DFT results

Q: What does TM give for CoB in Cmcm?
A: The mean atomic volume is 7.6 Å3/atom.
In experiments on CoB (Pnma), the volume is 7.86 Å³/atom (diffraction).

Q: What does AM05 give for yttrium niobium oxide (YNbO4) in P2/c, monoclinic?
A: The mean atomic volume is 12.1 Å3/atom.
Experiment gives YNbO4 (C2/c) a volume of 12.22 Å³/atom (diffraction).

Task: estimate the DFT (LDA) result for B2 VRu (biaxially strained by +3% in the (110) plane).
Answer: mean atomic volume 13.3 Å3/atom
In the lab, unstrained VRu (Pm-3m) shows a volume of 13.50 Å³/atom (diffraction).

Task: estimate the B1WC result for magnesium lead zinc selenide (Mg2PbZnSe4) in I-42m, tetragonal.
Answer: mean atomic volume 27.5 Å3/atom

Task: estimate the HISS result for Ta3Pb in P4/mmm.
Answer: mean atomic volume 19.0 Å3/atom

Q: What does SCAN+rVV10 give for InAl3Sb2As2 in Cm, monoclinic?
A: The mean atomic volume is 27.0 Å3/atom.

Q: What does MACE-MPA-0 (machine-learned potential) give for the La-Au-Zn compound LaAu2Zn2 in Fmmm, orthorhombic?
A: The mean atomic volume is 21.2 Å3/atom.

Q: What does r²SCAN0 give for IrPS in P2_13, cubic?
A: The mean atomic volume is 14.9 Å3/atom.

Q: What does DFT-r2SCAN give for HfO2 in Pca21?
A: The mean atomic volume is 11.0 Å3/atom.
Measurements on HfO2 (P21/c) find a volume of 11.53 Å³/atom (diffraction).

Q: What does DFT-r2SCAN give for LaAgCdP2 in P3m1?
A: The mean atomic volume is 22.5 Å3/atom.

Task: estimate the PBEsol+D3 result for Rb3ClI2 in P-3m1, trigonal.
Answer: mean atomic volume 43.4 Å3/atom

Task: estimate the DFT (LDA) result for indium gallium aluminum phosphide (In3GaAlP5) in Cm, monoclinic.
Answer: mean atomic volume 22.7 Å3/atom